Simulation summary

A (001)-oriented surface of reidite-type hafnium(IV) silicate (5.3 Å film) was studied in CHGNet 0.3.0 (machine-learned potential), where its surface energy γ equals 0.66 J/m^2.

Within PBE+D3(BJ), a sheet of ZrTiN2Cl2 (space group Pmm2) (1 layer) is found to have a m_h* (harmonic average over directions) of 0.322 m0.

the iridium ruthenium selenide IrRu3Se8 (space group R-3, #148) was studied in DFT (LDA) (remark: doubtful: it includes the strain energy of another functional's geometry), where its E_mix (ref. RuSe2 and IrSe2, both Pa-3) equals -13.81 meV per atom.

In the lab, bulk MgSnN2 (alloy, Fm-3m) shows a band gap of 2.3 eV. Within HSE03, the (11-20) surface of MgSnN2 (space group P3m1) (8.6 Å film) is found to have a calculated E_g (direct) of 0.880 eV.

Within DFT-r2SCAN, a (11-20)-oriented surface of wurtzite magnesium telluride (11.4 Å film) is found to have an average nearest-neighbor distance of 2.751 angstrom, a slab thickness d between the centres of the outermost atoms of 9.474 angstrom and a shortest interatomic contact of 2.711 angstrom.

A neutral Ga_{Al} center in copper aluminum gallium oxide Cu2AlGaO4 (space group P-3m1, #164) (32-atom cell, from the pure elements) was studied in DFT-PBE, where its defect formation energy equals 3.01 eV.

Within DFT (LDA), a B_{N} center (next to 3 Ti and 3 Zr) in zirconium titanium nitride ZrTiN2 (space group R-3m, #166) (1 in 16) is found to have a unit-cell edge length a of 3.097 angstrom, a cell parameter along the c axis of 30.30 angstrom, an average nearest-neighbor distance at the 6-coordinate dopant site of 2.213 angstrom and a lattice volume change on a per-atom basis of 1.130 %.

Within DFT-PBE, Au2SbAsO8 (space group C2) (remark: doubtful: the cell and its end members may not have kept one structure) is found to have an E_mix (ref. AuAsO4 and AuSbO4, both C2/c) of 44.12 meV per atom.

Within DFT-PBEsol, Sb substituting for Ge in ZnGeN2 (space group R3m) (1 in 7) is found to have a unit-cell edge length a of 3.235 angstrom, a cell parameter along the c axis of 15.73 angstrom, an average nearest-neighbor distance at the 4-coordinate dopant site of 2.141 angstrom and a lattice volume change on a per-atom basis of 3.077 %.

Within PET-OMat-S (machine-learned potential), a Ta_{Zr} center in magnesium lead zirconium sulfide MgPbZr2S6 (space group Pm, #6) (1 in 6) is found to have a ΔE_sub of 1.88 eV.

Within DFT (LDA), Ca8Cl15S (space group Cm, #8) (far pair) (remark: doubtful: it includes the strain energy of another functional's geometry) is found to have a pair interaction energy (negative = attractive) of -0.009 eV.

Within DFT-PBE, a (010)-oriented surface of cesium silver copper oxide Cs2AgCuO2 (space group C2/m, #12) (8.9 Å film) is found to have an IP of 2.63 eV.

A neutral Ti vacancy in FeB-type TiSi (space group Pnma) (32-atom cell) was studied in DFT-r2SCAN, where its electronic density of states near the Fermi level (within about 0.4 eV) equals 0.462 states/eV per atom.

A (0001)-oriented surface of ilmenite-type lithium metatantalate (9.7 Å film) was studied in SevenNet-0 (machine-learned potential), where its surface energy γ equals 0.27 J/m^2.

Within DFT-r2SCAN, BaO9Pb2TiZr2 (space group P3m1, #156) (remark: doubtful: it includes the strain energy of another functional's geometry) is found to have an E_mix (ref. Pb3Zr2TiO9 and Ba3Zr2TiO9, both P3m1) of 9.683 meV per atom.

Within DFT-r2SCAN, a sheet of STeTi (space group P3m1, #156) (3 layers) is found to have a vacuum work function of 5.18 eV.